DFT results

We ran DFT-PBE on a neutral missing hafnium atom in ZrHfO₄ (P2₁/m) (calculated in a cell of 24 atoms) and found that its mean outward shift of the defect site's first shell of neighbours is 0.117 Å and its largest shift of a host atom is 0.213 Å. We ran HSE06@PBE on GeSi5N8 (I-4) and found that its calculated widest gap near the Fermi level is 5.157 eV and its calculated gap between filled and empty levels is 5.157 eV. When MnFeCo5Ni (P4/mmm) is calculated with DFT-PBEsol, the net moment is 1.31 μB/atom. When In5Al3P7As (Cm) is calculated with DFT-PBEsol, the calculated widest gap near the Fermi level is 1.179 eV and the calculated gap between filled and empty levels is 1.179 eV. We ran DFT (LDA) on a neutral missing gallium atom in AlGaNAs (R3m) (calculated in a cell of 28 atoms) and found that its density of states within about 0.4 eV of the Fermi level is 0.178 states/eV per atom. When ScGaAl2O6 (R3) is calculated with WC (remark: doubtful: it includes the strain energy of another functional's geometry), the energy of formation is -2.89 eV/atom. When the (112̄0) MoZrN₂ surface (P6̄m2) (slab thickness = 4.4 Å) is calculated with PET-MAD-S 1.6 (machine-learned potential), the surface energy is 2.34 J/m2. We ran PET-MAD-S 1.6 (machine-learned potential) on diaspore (HAlO₂) and found that its volume is 7.4 Å³/atom. Experiment gives it a volume of 7.38 Å³/atom (diffraction). We ran DFT-PBEsol on AlSc₂N₃ (Immm) and found that its volume is 10.3 Å³/atom. When the (100) Ga₆P₅As surface (C2) (slab thickness = 11.8 Å) is calculated with HSE06@PBE, the calculated band gap is 1.74 eV. When TaNbMo2Ir4Si4 (Pm) is calculated with SevenNet-l3i5 (machine-learned potential), the shear modulus (Hill average) is 61.00 GPa, the Young's modulus (Hill average) is 167.8 GPa, the highest zone-centre vibration of the computed cell is 422.9 cm⁻¹, the energy of mixing from TaMoIr2Si2 and NbMoIr2Si2 in the Pmc21 structure is -0.375 meV/atom, the Poisson's ratio (Hill average) is 0.376 and the longitudinal speed of sound in a polycrystal is 4.929 km/s. When Cr₂CdS₄ (I4₁/amd) is calculated with DFT-r2SCAN, the largest spin moment on one atom is 3.073 μB. In the lab, Cr2CdS4 (normal cubic spinel, Fd-3m) shows an ordered moment of 3 μB (single crystal, for Cr, 2 K, SQUID magnetometry). We ran DFT (LDA) on a cadmium dopant on an indium site (site 2 of 3) in In₃ScO₆ (R3) (16.7% Cd-doped) and found that its net spin moment of the cell is 1 μB and its largest spin moment on one atom is 0.182 μB. We ran DFT-r2SCAN on the (110) surface of CdSiBi2 (I-42d) (4.6 Å film) and found that its ionization energy is 4.74 eV. When the (112̄0) CuCo surface (P6̄m2) (slab thickness = 5.0 Å) is calculated with DFT-PBEsol, the work function is 4.22 eV. When W₂Zn₂Ca₃SrO₁₂ (P1) is calculated with DFT (LDA), the hole mass (harmonic mean over directions) is 0.805 m_e and the energy of mixing from Sr2ZnWO6 and Ca2ZnWO6 in the P21/c structure is 8.606 meV/atom. We ran DFT (LDA) on Hg₃CdTe₄ (Pm3̄m) and found that its volume is 26.4 Å³/atom. When a 2D sheet of SnVS₄ (C2/m) (number of layers: 2) is calculated with PBE+D3(BJ), the mean distance to the nearest neighbour is 2.390 Å, the height between the outermost atoms is 8.418 Å and the mean spacing of the layers is 5.494 Å. We ran vdW-DF2 on a nitrogen dopant on a sulfur site in NbSTe (P6̄m2) (on 1 of 8 sublattice sites) (remark: doubtful: it includes the strain energy of another functional's geometry) and found that its substitution energy is 1.52 eV. We ran DFT-PBEsol on neutral copper on the zinc site (11-fold site) in gamma-brass Zn₈Cu₅ (calculated in a cell of 26 atoms) (remark: doubtful: the average over energy may be far from the value at the Fermi level itself, and can even change the other way) and found that its density of states within about 0.4 eV of the Fermi level is 0.231 states/eV per atom. We ran DFT-PBE on a neutral missing indium atom in InPS₄ (I4̄) (30-atom supercell, referenced to the pure elements) and found that its defect formation energy is 3.93 eV. When a neutral Cs vacancy in Cs2PdI6 (Fm-3m) (36-atom cell) is calculated with HSE03 (remark: doubtful), the net spin moment of the cell is 1.092 μB. We ran EAM (force field) on NiCuAl3 (P3m1) (remark: without LO-TO splitting) and found that its top optical phonon is 308 cm-1. We ran RPBE on a neutral Be vacancy (4-fold site) in BaBe3O4 (P-62c) (64-atom cell, from the pure elements) (remark: doubtful: it includes the strain energy of another functional's geometry) and found that its defect formation energy is 7.95 eV. We ran DFT-PBEsol on h-ZrRuP (P-62m) and found that its energy of formation is -1.20 eV/atom. When Ce2BiO2 (I4/mmm) is calculated with DFT-PBEsol, the volume is 20.2 Å³/atom. In experiments on Ce2BiO2 (I4/mmm), the volume is 22.35 Å³/atom (diffraction). When the (112̄0) In₃NPAs surface (P3m1) (slab thickness = 4.0 Å) is calculated with DFT-PBEsol, the ionization energy is 5.39 eV. We ran DFT (LDA) on Sc2Ge2Se3S2 (P-3m1) (remark: doubtful) and found that its mean electron mass is 0.29 m_e. We ran DFT-PBE on the (010) IrSbS surface (Pmn2₁) (slab thickness = 9.8 Å) and found that its work function is 4.34 eV. When Co3Ru (Pm-3m) is calculated with WC, the density of states within about 0.4 eV of the Fermi level is 1.643 states/eV per atom, the spin polarisation near the Fermi level is -1.21 % and the largest spin moment on one atom is 0.992 μB. We ran DFT-PBEsol on the (0001) D024 Ni₃Ti surface (slab thickness = 10.3 Å) and found that its surface energy is 2.44 J/m2. When the (110) In₄Cu surface (Ccce) (slab thickness = 10.9 Å) is calculated with DFT-r2SCAN (remark: doubtful: it includes the strain energy of another functional's geometry), the surface energy is 0.59 J/m2.